Calculated properties

compound & case & lab value & method & volume [Å³/atom] \\
\hline
γ-Si3N4 & at p = 1.5 GPa & Si3N4 (P63/m) at ambient pressure: volume 10.40 Å³/atom (295 K, diffraction) & PET-MAD-S 1.6 (machine-learned potential) & 8.2 \\
anatase TiO2 & under biaxial strain of -2% in the (001) plane & unstrained TiO2 (I41/amd): volume 11.35 Å³/atom (298 K, diffraction) & GFN1-xTB (tight binding) & 10.1 \\